First-principles data

Q: What does PBE+U give for the (100) surface of rutile TiO2 [P42/mnm] (9.2 Å film) (remark: doubtful: it includes the strain energy of another functional's geometry)?
A: The surface energy is 0.79 J m-2.
As measured, TiO2 (rutile, P42/mnm) has a mean surface energy of 2.2 J/m² (surface enthalpy).

Task: estimate the SevenNet-l3i5 (machine-learned potential) result for bismuth indate [Pnma].
Answer: V/N 14.2 Å³ per atom
When it is measured, the volume is 13.99 Å³/atom (diffraction).

Task: estimate the DFT (PBEsol) result for the (100) surface plane of molybdenum diphosphide [C2/m] (3.7 Å film).
Answer: average nearest-neighbor distance 2.419 angstrom, distance between the top and bottom atomic planes of the slab 1.855 angstrom and shortest nearest-neighbor distance 2.418 angstrom

Q: What does revPBE give for the (111) surface plane of L12 AuCu3 (6.5 Å film) (remark: doubtful: the k-mesh, or the interpolation on it, may be too coarse)?
A: The surface energy is 1.28 J m-2.

Q: What does SevenNet-l3i5 (machine-learned potential) give for the (001) surface of rutile CrO2 [P42/mnm] (7.2 Å film)?
A: The surface energy is 1.37 J m-2.

Q: What does r2SCAN meta-GGA give for the (10-10) surface of CoAg [R-3m] (3.9 Å film)?
A: The workfunction is 4.50 eV.

Task: estimate the AM05 result for the (11-20) surface plane of molybdenum mononitride [P6_3/mmc] (5.7 Å film) (remark: doubtful: it includes the strain energy of another functional's geometry).
Answer: surface energy 2.62 J m-2

Task: estimate the DFT (PBE) result for the (001) surface plane of MnP-type nickel monogermanide (8.6 Å film) (remark: doubtful: it includes the strain energy of another functional's geometry).
Answer: surface energy 1.40 J m-2

Q: What does PET-MAD-S 1.6 (machine-learned potential) give for Ta3Nb2Si3C2 [Imm2]?
A: The V/N is 14.5 Å³ per atom.

Task: estimate the DFT (PBEsol) result for the (100) surface of La3Ni2B2N3 [I4/mmm] (3.7 Å film).
Answer: surface energy 1.42 J m-2

Task: estimate the DFT-LDA result for a neutral Sb-on-In antisite defect (SbIn) (site 1 of 2) in In2GaSb3 [P3m1] (under +2% of biaxial strain in the (0001) plane ({111} on the underlying cubic axes), 24-atom cell, from the pure elements) (remark: doubtful: it includes the strain energy of another functional's geometry).
Answer: defect formation energy 1.31 eV

Task: estimate the DFT (PBEsol) result for the (11-20) surface plane of hcp aluminium [P6_3/mmc] (11.4 Å film).
Answer: calculated energy band gap 0.00 eV
Measurements on bulk Al (Fm-3m) find a band gap of 0 eV (a metal, no gap).

Task: estimate the HSE06 hybrid DFT result for Ca3Ag3As2P [P-62m] (remark: doubtful: it includes the strain energy of another functional's geometry).
Answer: excess enthalpy over a mechanical mixture of P-62m CaAgAs and P-62m CaAgP 7.116 meV per atom

Task: estimate the DFT-LDA result for an As-for-P substitution (AsP) in CeOs4P12 [Im-3] (1 in 24).
Answer: unit-cell parameter a 8.055 angstrom, avg. dopant–NN distance (4 neighbors) 2.399 angstrom and ΔV_atom/V_atom 0.727 %

Q: What does DFT (PBE) give for GeSe2 [Fdd2]?
A: The unit-cell parameter a is 8.574 angstrom, the length of lattice vector b is 8.579 angstrom, the cell length c is 9.654 angstrom, the D_calc is 4.313 g/cc, the average nearest-neighbor distance is 2.402 angstrom and the average bond length from Ge to its 4 closest atoms is 2.402 angstrom.
As measured, GeSe2 (amorphous) has a density of 4.22 g/cm³.

Task: estimate the BLYP result for MnFe6 [C2/m] (remark: doubtful: it includes the strain energy of another functional's geometry).
Answer: E_form 0.10 eV/atom

Q: What does DFT (PBEsol) give for a Bi-for-Sn substitution (BiSn) in a sheet of SnSb2Te4 (under +1% of biaxial strain in its plane, 1 in 4)?
A: The substitutional energy is 0.67 eV.

Task: estimate the DFT (PBEsol) result for the (001) surface plane of rutile hafnium(IV) oxide [P4_2/mnm] (8.0 Å film).
Answer: valence band maximum below the vacuum level 5.23 eV

Task: estimate the PW91 result for the (100) surface of rutile SnO2 [P42/mnm] (9.6 Å film).
Answer: valence band maximum below the vacuum level 7.80 eV
Measurements on SnO2 (rutile, P42/mnm) find an ionisation energy of 8.5 eV.

Task: estimate the DFT (PBEsol) result for the (100) surface plane of MgGaN [P4/nmm] (6.3 Å film).
Answer: workfunction 3.70 eV

Task: estimate the DFT (PBE) result for a neutral H interstitial in InGaPAs [R3m] (under -0.75% of biaxial strain in the (0001) plane (on the ordered crystal's own axes), 28-atom cell).
Answer: largest atomic shift in the host crystal 0.499 angstrom

Q: What does EAM (force field) give for TiCuAl3 [P3m1]?
A: The C11 is 37.06 GPa, the C12 is 78.45 GPa, the C13 is 48.93 GPa, the C33 is 105.2 GPa and the C44 is 4.84 GPa.

Task: estimate the DFT (PBEsol) result for an Al-for-Mg substitution (AlMg) in dimagnesium silicide [Fm-3m] (1 in 32) (remark: doubtful).
Answer: substitutional energy 0.61 eV

Task: estimate the SevenNet-l3i5 (machine-learned potential) result for a Sn-for-Cd substitution (SnCd) in Na2CdPb [F-43m] (1 in 8).
Answer: substitutional energy -0.05 eV

Task: estimate the DFT (PBEsol) result for the (10-10) surface plane of wurtzite zinc monosulfide [P6_3mc] (16.4 Å film).
Answer: calculated energy band gap 2.21 eV
Experiment gives bulk ZnS (2H, P63mc) a band gap of 3.91 eV (2 K, gap at Gamma).

Q: What does r²SCAN+rVV10 give for the (10-10) surface plane of Ti2CN [R-3m] (3.5 Å film)?
A: The density of states within about 0.2 eV of the Fermi energy is 0.339 states/eV per atom.

Q: What does DFT (PBE) give for neutral interstitial Tl (Tl(i)) in thallium arsenic selenide [R3m] (28-atom cell, from the pure elements)?
A: The defect formation energy is 0.84 eV.

Task: estimate the HSE06 hybrid DFT result for the (0001) surface plane of beta-trisilicon tetranitride (7.3 Å film).
Answer: calculated lowest direct band-gap energy E_dir 3.177 eV
As measured, bulk Si3N4 (c (cubic), Fd-3m) has a band gap of 4.8 eV.

Q: What does PBE+D3(BJ) give for a sheet of Janus SnSSe [P3m1] (4 layers) (remark: doubtful)?
A: The valence band maximum below the vacuum level is 6.36 eV.

Task: estimate the r2SCAN meta-GGA result for the (010) surface of Nb2AsP [Imm2] (3.4 Å film) (remark: doubtful: it includes the strain energy of another functional's geometry).
Answer: surface energy 1.91 J m-2

Q: What does r2SCAN meta-GGA give for HfTiGa2As2 [C2]?
A: The calculated energy band gap is 0.00 eV.

Q: What does DFT (PBE) give for La substituting for Ba in BaSrZn2Ge2 [P-6m2] (1 in 4)?
A: The density of states within about 0.4 eV of the Fermi energy is 0.429 states/eV per atom.